{"formula": "CuPtCrO4", "sg": "P4122, no. 91", "xc": "r2SCAN+U", "shear modulus μ [GPa]": 57, "modulus of elasticity in tension [GPa]": 153}
{"formula": "Sc7O6N", "sg": "R-3, no. 148", "xc": "r2SCAN", "volume [Å³ per atom]": 11.1}
{"formula": "CsGe2Br5", "sg": "P1", "xc": "DD-RSH-CAM with spin-orbit coupling", "calculated difference between the lowest direct and fundamental band gaps (E_dir − Eg) in DD-RSH-CAM [eV]": 0.01}
{"formula": "TaB2", "sg": "R-3m", "xc": "PBEsol", "crystal density [g/cm³]": 12.08, "electronic density of states at the Fermi level N(EF) [per eV per atom]": 0.22, "measured": "TaB2 (hexagonal, P6/mmm): density 12.54 g/cm³ (theoretical density from lattice)"}
{"formula": "HfZr7O12S4", "sg": "P21", "xc": "r2SCAN", "heat of formation [eV per atom]": -3.24}
{"formula": "BaCdGeS4", "sg": "Fdd2, no. 43", "xc": "r2SCAN+rVV10", "volume [Å³ per atom]": 26.4}
{"formula": "(10-1)-oriented ordered Hf0.875Zr0.125O2 surface", "sg": "P1, no. 1", "xc": "r2SCAN", "surface energy [J/m^2]": 1.45}
{"formula": "ordered IrGa0.75Al0.25", "sg": "P4/mmm, no. 123", "xc": "r2SCAN", "volume [Å³ per atom]": 13.7}
{"formula": "Mg3Bi2", "sg": "I-42d", "xc": "r2SCAN", "crystal density [g/cm³]": 5.20, "E_compound − E_competing phases [meV/atom]": -95, "E_coh per atom [eV per atom]": 2.27, "measured": "Mg3Bi2 (P-3m1): density 5.945 g/cm³ (298 K)"}
{"formula": "(112)-oriented calcium indium sulfide surface", "sg": "Cccm, no. 66", "xc": "r2SCAN", "surface energy [J/m^2]": 0.32}
{"formula": "(10-10)-oriented hexagonal lithium peroxide surface", "xc": "r2SCAN+rVV10", "surface energy [J/m^2]": 0.85}
{"formula": "PtGeSe", "sg": "Pca21", "case": "(010) surface", "xc": "r2SCAN+rVV10", "surface energy [J/m^2]": 0.90}
{"formula": "CuAsS", "sg": "Imm2", "xc": "r2SCAN+rVV10", "shear modulus μ [GPa]": 36, "modulus of elasticity in tension [GPa]": 94}
{"formula": "NaAlSn5", "sg": "P1, no. 1", "case": "temperature: 300", "xc": "Boltzmann equation in PBEsol", "directionally averaged lattice thermal conductivity κl at 300 K from the phonon BTE with PBEsol force constants [W/mK]": 0.87, "lattice thermal conductivity along the least conductive direction at 300 K (BTE, PBEsol) [W/mK]": 0.75, "κL,max/κL,min at 300 K from the PBEsol phonon BTE": 1.35, "average fractional linewidth Γ/ω at T = 300 K from the phonon BTE with PBEsol force constants [%]": 7.39, "ratio of off-diagonal to total phonon thermal conductivity at 300 K in a PBEsol BTE calculation [%]": 11.67}
{"formula": "Hg5Zn7S12", "sg": "P21, no. 4", "xc": "r2SCANh", "calculated minimum vertical gap between the valence and conduction bands [eV]": 1.89, "calculated band-gap energy (incl. SOC) [eV]": 1.89, "crystal density [g/cm³]": 5.82, "E_compound − E_competing phases [meV/atom]": 20}
{"formula": "Gd3CuO6", "sg": "P-1", "xc": "r2SCAN+U", "crystal density [g/cm³]": 7.84, "E_compound − E_competing phases [meV/atom]": 27}
{"formula": "MgNiO2", "sg": "Fd-3m", "xc": "r2SCAN+U", "heat of formation [eV per atom]": -2.14}
{"formula": "Rb3AsTe3", "sg": "C2/c", "xc": "HSE06", "calculated minimum vertical gap between the valence and conduction bands [eV]": 1.42}
{"formula": "(112)-oriented ZrNbAl6 surface", "sg": "P4/mmm, no. 123", "xc": "r2SCAN", "surface energy [J/m^2]": 1.68}
{"formula": "Be2PoTe", "sg": "I-42d, no. 122", "case": "temperature: 300", "xc": "Boltzmann equation in r2SCAN+rVV10", "isotropically averaged lattice contribution to the thermal conductivity at 300 K (vdW-corrected r2SCAN) [W/mK]": 29.6, "κ_lat along the lowest-conductivity axis (T = 300 K, BTE, r²SCAN) [W/mK]": 29.26, "lattice thermal conductivity anisotropy ratio κ_max/κ_min at 300 K (BTE, r2SCAN)": 1.02, "mean ratio of phonon line width to phonon frequency at 300 K (DFT-BTE, r2SCAN) [%]": 0.35, "relative coherence contribution to the lattice thermal conductivity at 300 K (BTE, r2SCAN) [%]": 0.40}
{"formula": "Li2CdGeO4", "sg": "Pmn21, no. 31", "xc": "HSE06", "volume [Å³ per atom]": 11.7, "measured": "volume 11.65 Å³/atom (diffraction)"}
{"formula": "Sr2AgCd2V3O12", "sg": "I41/acd, no. 142", "xc": "r2SCAN", "volume [Å³ per atom]": 13.8}
{"formula": "MnOs3B8", "sg": "P63/mmc, no. 194", "xc": "phonons alone in PBEsol, at 300 K", "300 K mean free path of conduction electrons [nm]": 10.7}
{"formula": "Pt5Zn4Ga", "sg": "Pmmm, no. 47", "case": "spin-orbit: if heavy", "xc": "the bands' velocities (r2SCAN, with PBEsol's spin-orbit correction)", "ħω_p (r2SCAN, incl. any SOC correction) [eV]": 6.68}
{"formula": "ZrRuOsSi", "sg": "P4/nmm", "xc": "r2SCAN", "heat of formation [eV per atom]": -0.63}
{"formula": "alpha-beryllium oxide", "xc": "DD-RSH-CAM", "calculated difference between the lowest direct and fundamental band gaps (E_dir − Eg) in DD-RSH-CAM [eV]": 0.00}
{"formula": "LaBi2", "sg": "C2/m", "xc": "anisotropic Eliashberg theory in PBEsol, with spin-orbit coupling", "anisotropic Migdal–Eliashberg critical temperature Tc with spin–orbit coupling (SOC) [K]": 0.2}
{"formula": "ordered In0.2Al0.8As", "sg": "I-4, no. 82", "case": "temperature: 300", "xc": "r2SCAN+rVV10", "largest eigenvalue of κ_lat (r2SCAN, phonon BTE, T = 300 K) [W/mK]": 27.52, "lattice contribution to the thermal conductivity at 300 K (directional average, single isotope per element, r2SCAN + BTE) [W/mK]": 26.75, "four-phonon scattering fraction for heat-carrying modes at 300 K from the Boltzmann transport equation with r2SCAN [%]": 12.2, "mean free path above which phonons carry half of the heat at 300 K (Boltzmann transport, r²SCAN) [nm]": 444.4, "κL along a at 300 K (BTE, r2SCAN) [W/mK]": 27.52, "phonon thermal conductivity along b at 300 K from r²SCAN Boltzmann transport calculations [W/mK]": 27.52}
{"formula": "CdZnAsI", "sg": "Pna21, no. 33", "xc": "r2SCAN+rVV10", "total magnetic moment per atom [μB per atom]": 0.00}
{"formula": "GaAlF6", "sg": "C2/m", "case": "(001) surface", "xc": "r2SCAN", "surface energy [J/m^2]": 0.98}
{"formula": "Pb3SbTe2", "sg": "I4/mmm, no. 139", "xc": "r2SCAN+rVV10", "volume [Å³ per atom]": 33.1}
{"formula": "MgGaF3", "sg": "R3m, no. 160", "xc": "r2SCAN", "r2SCAN-calculated ε_inf": 3.11}